Compound & Space group & Case & lab value & Theory & Volume [Å³ per atom] \\
\hline
hexagonal HfSeTe & No. 186 & - & - & DFT (LDA) & 25.9 \\
vacancy-ordered double perovskite rubidium hexabromotellurate & No. 225 & - & - & DFT (PBE) & 37.9 \\
triclinic Ge$_5$CSi$_{10}$ & No. 1 & - & - & DFT (PBEsol) & 19.3 \\
rhombohedral In$_4$Ga$_3$P$_2$As$_5$ & No. 160 & (0001)-plane biaxial strain: -2.4% & - & MACE-MPA-0 (machine-learned potential) & 25.5 \\
orthorhombic TiSnAs$_2$Te$_2$ & No. 44 & - & - & MACE-MPA-0 (machine-learned potential) & 25.1 \\
Zn2HgSeTe2 & I-4m2 & - & - & WC & 28.0 \\
tetragonal Ca$_3$Hg$_2$ & No. 127 & - & - & DFT (r2SCAN) & 30.2 \\
rhombohedral ScZnInO$_4$ & No. 160 & (11$\bar{2}$0)-plane biaxial strain: +1.5% & - & MACE-MPA-0 (machine-learned potential) & 13.3 \\
tetragonal BaHfFe$_2$Si$_2$ & No. 99 & - & - & DFT (LDA) & 19.1 \\
tetragonal manganese(II) sulfide & No. 119 & (001)-plane biaxial strain: -0.75% & unstrained MnS (F-43m): volume = 21.95 Å³/atom (diffraction) & DFT (PBE) & 20.5 \\
Cs2HgBiCl6 & P4/mmm & - & - & MACE-MPA-0 (machine-learned potential) & 36.0 \\
trigonal W$_4$S$_7$Se & No. 156 & 0.5 GPa & - & SevenNet-0+D3(BJ) (machine-learned potential) & 17.5 \\